Ga4Te3SSe2 [P1] by PBEsol → average distance d_avg from Te to the 3 nearest atoms 2.651 angstrom
CuCrSe2 [R3m] by LDA → unit-cell parameter a 3.641 angstrom, length of lattice vector c 18.56 angstrom; vs measured: a = 3.677, c = 19.38 Å (X-ray powder diffraction)
(11-20) Cs2O surface [R-3m], 10.7 Å thick film by HSE06@PBE → electron affinity χ 1.39 eV; vs measured: Cs2O (R-3m): electron affinity = 0.6 eV (n-type)
rock-salt ScN [Fm-3m] by r2SCAN → volume 11.4 Å³/atom; vs measured: volume = 11.46 Å³/atom (diffraction)
Zr3CN [R3c] by PET-OMAD-S (machine-learned potential) → E_form -1.20 eV/atom
CdI2-type HfS2 by HSE06@PBE → calculated direct band gap 2.814 eV
Hf3ZrO8 [P1], neutral V_O center (site 7 of 8), cell size N_atoms = 24 by PBE → mean outward displacement of first-shell atoms from the defect site 0.001 angstrom, largest displacement magnitude among host-lattice atoms 0.072 angstrom
δ-GaSe [P63mc], sheet, thickness 1 layer by PBE0@PBE → calculated direct band gap 3.710 eV; vs measured: GaSe (P63mc): band gap = 3.5 eV (film, 1 layer, 77 K, scanning tunnelling spectroscopy)
(001) MgCuAl2 surface [Cmcm], 14.1 Å thick film by PBE → density of electronic states g(E) within roughly 0.2 eV on either side of the Fermi level 0.372 states/eV per atom
MgCdSi2As4 [I-4] by PBEsol → electron effective mass 0.13 m_0
In2GaAsP2 [P4mm] by PBE → volume 21.8 Å³/atom
ReFe3, (0001) film, ~10 Å thick ({0001} of the parent hexagonal lattice), outermost Fe replaced by Ir by PBEsol (remark: doubtful) → density of electronic states g(E) within roughly 0.2 eV on either side of the Fermi level 0.873 states/eV per atom
MoSSe [P63mc], sheet, 2 layers by HSE06@PBE (remark: doubtful) → IP 6.01 eV
ZnTe [F-43m] by Stillinger-Weber (force field) → highest Γ-point phonon frequency of the simulation cell 279.5 1/cm
4H-Ag by LAK (remark: doubtful) → density of electronic states g(E) within roughly 0.4 eV on either side of the Fermi level 0.256 states/eV per atom
(11-20) Ga3PAsSb surface [P3m1], 6.2 Å thick film by PBE → surface energy 0.52 J m⁻²